DFT results

According to r2SCAN+rVV10, In2ZrCl6 [Fm-3m] has a mean atomic volume of 27.1 A^3/atom. At the DFT-r2SCAN level, LiBH4 [F-43m] shows a mean atomic volume of 13.6 A^3/atom. At the DFT-r2SCAN level, Tl2ZrSnS4 [C2/c] shows a mean atomic volume of 25.4 A^3/atom. At the DFT-r2SCAN level, Tl2MoO4 [C2] shows a mean atomic volume of 19.5 A^3/atom. In the lab, Tl2MoO4 (P-3m1) shows a volume of 19.68 Å³/atom (350 K, diffraction). According to r2SCAN+rVV10, CsCuO2 [Cmcm] has a mean atomic volume of 21.4 A^3/atom. Experimentally, CsCuO2 (Cmcm) has a volume of 21.59 Å³/atom (diffraction). According to vdW-DF3-opt2, BiCdO3 [R3] has a mean atomic volume of 14.6 A^3/atom. According to r2SCAN+rVV10, Ti2Ni2In [P4/mbm] has a mean atomic volume of 14.6 A^3/atom. At the r2SCAN+rVV10 level, SbO2 [Pnna] shows a mean atomic volume of 13.0 A^3/atom. Experimentally, it has a volume of 12.77 Å³/atom (diffraction). According to r2SCAN+rVV10, CsCu2S2 [Imm2] has a mean atomic volume of 22.2 A^3/atom. According to r2SCAN+rVV10, K2TeO3 [P63] has a mean atomic volume of 19.4 A^3/atom. When K2TeO3 (P-3) is measured, the volume is 20.11 Å³/atom (diffraction). At the r2SCAN+rVV10 level, TbThPbBi [F-43m] shows a mean atomic volume of 29.4 A^3/atom. According to DFT-PBEsol, HfTaPb5Te [P4/nmm] has a mean atomic volume of 27.3 A^3/atom. According to optB86b-vdW, Na2Ba2P [P-3m1] has a mean atomic volume of 45.7 A^3/atom. At the r2SCAN+rVV10 level, α-PdCl2 [Pnnm] shows a mean atomic volume of 22.4 A^3/atom. Experiment gives it a volume of 23.33 Å³/atom (diffraction). According to r2SCAN+rVV10, Li2PO2N [Cmc21] has a mean atomic volume of 9.4 A^3/atom. At the DFT-r2SCAN level, Cs3PdH [Pm-3m] shows a mean atomic volume of 38.6 A^3/atom. According to DFT-r2SCAN, CaMg2Ge2 [I4/mmm] has a mean atomic volume of 22.1 A^3/atom. According to DFT-HSE06, LiCu3O2 [Pccm] has a mean atomic volume of 11.3 A^3/atom. According to DFT-r2SCAN, K2Ti2Sn2O7 [P-3m1] has a mean atomic volume of 18.2 A^3/atom. At the DFT-r2SCAN level, NaHSe [Pmn21] shows a mean atomic volume of 19.5 A^3/atom. At the DFT-r2SCAN level, Sr4Re7O28Cl [P1] shows a mean atomic volume of 19.6 A^3/atom. At the DFT (LDA) level, Al(SCN)S [P21/m] shows a mean atomic volume of 16.4 A^3/atom. According to DFT-r2SCAN, Mg2Rh [Pnma] has a mean atomic volume of 16.4 A^3/atom. At the DFT-r2SCAN level, Ra2CuHg [R3m] shows a mean atomic volume of 43.3 A^3/atom. At the r2SCAN+rVV10 level, Ga2Te3 [Cc] shows a mean atomic volume of 31.2 A^3/atom. At the r2SCAN+rVV10 level, L21 Pd2ZrAl shows a mean atomic volume of 16.4 A^3/atom. According to DFT-r2SCAN, Cs2Al[B(OH)4](OH)4 [P-4] has a mean atomic volume of 11.9 A^3/atom. According to DFT-r2SCAN, Cs2KGeF7 [P4/mbm] has a mean atomic volume of 19.0 A^3/atom. At the DFT-r2SCAN level, CeCoPt4Si [P4/mmm] shows a mean atomic volume of 16.2 A^3/atom. According to r2SCAN+rVV10, K2Sn(OH)6 [R-3] has a mean atomic volume of 10.2 A^3/atom. In the lab, it shows a volume of 10.55 Å³/atom (diffraction). At the vdW-DF-cx level, Li3H2 [R-3m] shows a mean atomic volume of 10.5 A^3/atom. According to DFT-r2SCAN, CdPdF4 [I4/mcm] has a mean atomic volume of 13.1 A^3/atom.